Simulation summary

a (11-20)-oriented trigonal TiSiC2 surface in P3m1 (9.7 Å thick) was studied in RPBE, where its theoretical electronic band gap equals 0.96 eV.
orthorhombic Y3In2Ga2AlN8 in C222 was studied in revTPSS (remark: doubtful: it includes the strain energy of another functional's geometry), where its excess enthalpy over a mechanical mixture of C222 Y3In4AlN8 and C222 Y3Ga4AlN8 equals 50.69 meV atom⁻¹.
Within DFT-HSE06, Ga_Cd in tetragonal cadmium chromium sulfide CdCr2S4 in I4_1/amd (substitution level 1/4) (remark: doubtful: the moment doesn't fit the electron count, so bands are partly filled on this k-mesh) is found to have a theoretical widest gap in the density of states around E_F of 1.600 eV, a theoretical energy gap between occupied and unoccupied states of 0.000 eV, a M_tot per cell of 24.5 μ_B and a maximum local spin moment of 3.224 μ_B. When undoped CdCr2S4 (spinel, Fd-3m) is measured, the optical gap is 1.57 eV (absorption edge).
Within PBE+D3, monoclinic copper aluminum indium oxide Cu3AlIn2O6 in C2/m (remark: doubtful) is found to have a hole eff. mass (directional harmonic avg.) of 2.678 mₑ.
Within RPBE, a (110)-oriented film of Li-Ir-Ga compound LiIrGa2 (ca. 8 Å thick, outermost lithium exchanged for silver) is found to have a DOS near E_F (about ±0.2 eV) of 0.438 states/eV per atom.
Within DFT-PBE, a (101)-oriented C16 Al2Cu surface (5.7 Å thick) is found to have an average nearest-neighbour interatomic distance of 2.494 Å, a slab thickness between the outermost nuclei of 4.271 Å and a minimum atomic pair distance r_min of 2.435 Å.
a (100)-oriented orthorhombic ordered Si0.5Ge0.5O2 surface in Cmmm (12.3 Å thick) was studied in PW91, where its theoretical electronic band gap equals 2.55 eV.
orthorhombic ordered Sc0.25Ga0.25Al0.5N in Pmm2 was studied in DFT-PBEsol, where its ΔE_f equals -1.17 eV atom⁻¹.
A sheet of Ga2TeSe in R3m (2 layers) was studied in r²SCAN+D3(BJ) (remark: doubtful), where its ionization potential equals 5.78 eV.
Within revPBE, InTe in Fm-3m is found to have an average volume per atom of 32.0 Å³/atom. When it is measured, the volume is 29.22 Å³/atom (diffraction).
Within revTPSS, a sheet of Al2PN is found to have a CBM depth below vacuum of 3.49 eV.
Within DFT (LDA), V_Al^{0} (site 3 of 6) in trigonal Al3As2Sb in P3m1 (48 atoms/cell) (remark: doubtful) is found to have a theoretical widest gap in the density of states around E_F of 0.461 eV.
Within DFT-r2SCAN, orthorhombic TaNb2CN2 in Imm2 is found to have a DOS near E_F (about ±0.2 eV) of 0.264 states/eV per atom.
Within DFT-r2SCAN, the (0001) surface of Au2InGa2 in P63/mmc (6.4 Å film) (remark: doubtful: the k-mesh, or the interpolation on it, may be too coarse) is found to have an electron work function of 4.18 eV.
A two-dimensional crystal of 1T-HfS2 in P-3m1 (layer count 1) was studied in optB86b-vdW, where its ionization potential equals 6.47 eV.
Within DFT-PBE, In2GaP3 in P3m1 is found to have a theoretical widest gap in the density of states around E_F of 0.582 eV and a theoretical energy gap between occupied and unoccupied states of 0.582 eV.